DFT results

DFT (r2SCAN) predicts that a Pb-for-Ga substitution (Pb_Ga) (site 2 of 3) in monoclinic In₂Ga₃AlP₆ (Pm) (1 of 6 replaced) (remark: doubtful) has a net spin moment of the cell of 0.309 μB and a largest spin moment on one atom of 0.050 μB.
HSE12s predicts that a (101̄0)-oriented surface of beta-chromium heminitride (P3̄1m) (8.2 Å thick film) (remark: doubtful: it includes the strain energy of another functional's geometry) has a surface energy of 2.54 J/m2.
DFT (r2SCAN) gives a (101̄1)-oriented slab of Co₂PtNi₂ (about 9 Å thick, orientation given in the ordered crystal's axes, with iron in place of the outermost cobalt) a density of states within about 0.2 eV of the Fermi level of 0.946 states/eV per atom, a spin polarisation near the Fermi level of -66.01 % and a largest spin moment on one atom of 3.184 μB.
rev-vdW-DF2 predicts that Ta substituting for Hf in HfPd2Ag (P4/mmm) (1 in 8) (remark: doubtful: it includes the strain energy of another functional's geometry) has a substitution energy of 1.75 eV.
DFT (r2SCAN) gives a (001)-oriented surface of orthorhombic V₃SiC (Pnma) (22.2 Å thick film) a surface energy of 2.86 J/m2.
OFR2 gives Ta substituting for Hf in La3HfBi5 (P63/mcm) (1 in 4) (remark: doubtful: it includes the strain energy of another functional's geometry) a substitution energy of 1.41 eV.
DFT-PBEsol predicts that a Hf-for-Lu substitution (Hf_Lu) in orthorhombic lanthanum lutetium oxide (1 of 8 replaced) (remark: doubtful: two programs disagree under PBEsol) has a substitution energy of 1.60 eV.
DFT (r2SCAN) predicts that a neutral Co vacancy in a sheet of CoPtSe4 (36-atom cell) has a height between the outermost atoms of 3.334 Å, a mean outward shift of the defect site's first shell of neighbours of -0.160 Å and a largest shift of a host atom of 1.379 Å.
DFT (r2SCAN) gives monoclinic PtPdZn₄ (C2/m) a shortest distance between two atoms of 2.670 Å.
PBEsol+DMFT predicts that a (0001)-oriented surface of rhombohedral PtNi₂Cu₃ (R3̄m) (6.3 Å thick film) has a largest lasting moment of a d shell in the paramagnet of 0.702 μB, a largest instantaneous moment of a d shell of 1.020 μB and a mass enhancement of the quasiparticles of 2.399.
DFT-PBEsol predicts that a neutral W vacancy (site 1 of 5) in W5AlN6 (P3m1) (48-atom cell) has a density of states within about 0.4 eV of the Fermi level of 0.494 states/eV per atom.
r2SCAN+rVV10 predicts that a Br-for-S substitution (Br_S) in triclinic Sc₃Te₂S₂ (P1̄) (1 of 10 replaced) (remark: doubtful: it includes the strain energy of another functional's geometry) has a substitution energy of 1.31 eV.
SCAN+rVV10 predicts that a (110)-oriented slab of Pb₃S₂I₂ (thickness: approx. 12 Å, indexing: ordered cell) has an electron affinity of 3.68 eV.
DFT (r2SCAN) gives Ir substituting for Pt in TiMnPtAl (F-43m) (1 in 8) (remark: doubtful) a calculated gap between filled and empty levels of 0.148 eV.
DFT-PBEsol gives monoclinic NiTe₅ (P2/m) a volume of 26.9 Å³/atom.
hybrid DFT (HSE06) predicts that a (110)-oriented surface of tetragonal Fe₃CoNi (P4mm) (5.2 Å thick film) (remark: doubtful: it includes the strain energy of another functional's geometry) has a surface energy of 1.76 J/m2.
MACE-MPA-0 (machine-learned potential) predicts that K2NiF4-type dicalcium germanate has a volume of 12.1 Å³/atom. Experimentally, Ca2GeO4 (Pnma) has a volume of 14.46 Å³/atom (295 K, diffraction).
DFT (r2SCAN) predicts that an Au-for-Fe substitution (Au_Fe) (site 1 of 2) in hexagonal FeNi₂ (P6̄2m) (1 of 9 replaced) has a density of states within about 0.4 eV of the Fermi level of 0.778 states/eV per atom, a spin polarisation near the Fermi level of -64.77 %, a net spin moment of the cell of 35.73 μB and a largest spin moment on one atom of 3.070 μB.
DFT-PBEsol predicts that a (110)-oriented surface of tetragonal CoNi₄ (I4/m) (7.8 Å thick film) has a surface energy of 2.90 J/m2.
DFT (r2SCAN) gives a Ga-for-B substitution (Ga_B) (7-fold site) in rhombohedral NiB₄ (R3̄m) (1 of 52 replaced) a substitution energy of 1.40 eV.
rev-vdW-DF2 predicts that a (010)-oriented surface of monoclinic LaRuSi₂ (P2₁/m) (10.2 Å thick film) (remark: doubtful: it includes the strain energy of another functional's geometry) has a surface energy of 1.59 J/m2.
r2SCAN+SOC predicts that K substituting for Ba (site 1 of 2) in Ba2PtCu (R3m) (1 in 14) (remark: doubtful: it includes the strain energy of another functional's geometry) has a substitution energy of 0.89 eV.
optPBE-vdW predicts that CsKNiCl5 (Imm2) has a net magnetic moment of 0.12 μB/atom.
DFT-PBEsol predicts that neutral Fe on the Ni site (Fe_Ni) (site 4 of 5) in monoclinic Fe₃PtNi₈ (P2/m) (supercell size: 24 atoms, reference: pure elements) has a formation energy of 0.18 eV.
DFT-PBEsol predicts that a (101) film of CaCoSb2 (about 8 Å thick (on the ordered crystal's own axes), with P for the outermost Sb) has a work function of 4.17 eV.
hybrid DFT (HSE06) predicts that a (112̄0)-oriented surface of trigonal PtNiAgAl₃ (P3m1) (8.6 Å thick film) has a density of states within about 0.2 eV of the Fermi level of 0.309 states/eV per atom.
PET-OMat-S (machine-learned potential) predicts that rhombohedral BaRh₂Zn (R3m) has a shear modulus (Hill average) of 24.72 GPa, a Young's modulus (Hill average) of 66.20 GPa, an elastic constant C11 of 164.1 GPa, an elastic constant C12 of 83.92 GPa, an elastic constant C13 of 14.24 GPa and an elastic constant C33 of 105.0 GPa.
hybrid DFT (HSE06) predicts that a (100)-oriented surface of tetragonal SrFeCoSi₂ (I4̄m2) (7.9 Å thick film) (remark: doubtful) has a work function of 3.76 eV.
DFT (LDA) predicts that monoclinic AuTlBr₄ (C2/m) has a mean electron effective mass of 0.65 m_e.
SOGGA gives a (110)-oriented surface of tetragonal CaMg₅La₄ (P4/mmm) (11.1 Å thick film) (remark: doubtful: it includes the strain energy of another functional's geometry) a surface energy of 0.87 J/m2.
DFT-PBEsol gives a neutral Au vacancy (site 2 of 5) in TaAu5 (Amm2) (36-atom cell, Ta-rich) a formation energy of 1.20 eV.
rev-vdW-DF2 gives an As-for-S substitution (As_S) (next to 3 Pb and 2 Sn) in orthorhombic Pb₃SnS₄ (Amm2) (1 of 12 replaced) a substitution energy of 1.91 eV.